Calculations on InSb3S2Te4 (Pm) (+2% biaxial strain in the (001) plane, other dimensions held) with HSE06+D3 yield a theoretical bandgap of 0.66 eV.
With PET-OMat-S (machine-learned potential), we obtain for LuIrAl (P-62m) (remark: without LO-TO splitting) a maximum zone-center phonon frequency (no LO-TO splitting) of 338 cm⁻¹.
With EDIP (force field), we obtain for 36H-carborundum (+4.5% uniaxial deformation along [0001], cell otherwise fixed) a strain energy Es of 28.79 meV atom⁻¹ and a uniaxial stress (+ tensile, − compressive) of 19.41 GPa.
Calculations on MgHCl (P63/mmc) with LDA yield an electron band mass of 0.38 m₀.
Calculations on perfluoromethane (CF4) (C2/c) with rVV10 (remark: without LO-TO splitting) yield a maximum zone-center phonon frequency (no LO-TO splitting) of 1207 cm⁻¹.
Calculations on MgCu2SiSe4 (Pmn21) ((010) plane strained biaxially by +3%) with HSE06 yield a theoretical bandgap of 1.95 eV.
As measured, Mo3Pt (Pm-3n) at ambient pressure has a volume of 15.50 Å³/atom (diffraction). With mBEEF, we obtain for Cr3Si-type Mo3Pt (pressurized to 10 GPa) a volume of 14.6 A^3/atom.
With BLYP, we obtain for AgAuZnSiS4 (I-4) (+2% biaxial strain in the (001) plane, other dimensions held) a theoretical Eg (direct) of 0.737 eV.
With LDA, we obtain for CsKPdSi2 (P3m1) (in the CsRbPdSi2 lattice) (remark: doubtful) a hole effective mass (harmonic mean over directions) of 0.674 m₀.
Calculations on lanthanum orthotantalate (LaTaO4) (Cmc21) (sheared by +2.25% between the [001] and [100] axes) with HSE06+BSE (remark: doubtful) yield a binding energy of the first direct exciton of 0.428 eV and a RI at 589 nm (incl. excitons) of 2.244.
With PBEsol, we obtain for La2NiCuGe2 (P-6m2) ((0001) in-plane biaxial strain of +2%, no out-of-plane cell relaxation) a mean nearest-neighbour (NN) spacing of 2.693 Å, a minimum distance from Ge to its nearest neighbors of 2.450 Å and a longest Ge–neighbour distance in the first coordination sphere of 2.450 Å.
With HSE06+D3, we obtain for Bi3S3O2 (I4/mmm) (at 2 GPa) a theoretical Eg (direct) of 0.671 eV.
Calculations on TiW2Mn (P4/nmm) with WC yield a volume of 14.3 A^3/atom.
Calculations on Ni3Ga (I4/mmm) with MN12-L yield a density of states within about 0.2 eV of the Fermi energy of 1.348 states/eV per atom and an average electron speed at the Fermi level of 1.817 10⁵ m/s.
As measured, Cu2ZnGeTe4 (I-42m) has a = 5.954 Å (reported as stannite, Cu/Zn disorder likely, X-ray diffraction) and a density of 6.067 g/cm³ (stannite, 300 K, X-ray). Calculations on stannite Cu2ZnGeTe4 with r²SCAN yield an a of 6.027 Å, a c-axis length of 11.98 Å, a crystal density of 5.919 g cm⁻³ and a mean nearest-neighbour (NN) spacing of 2.580 Å.
Calculations on GaAlPSb (Pmc21) with HSE06 yield a theoretical bandgap of 0.92 eV.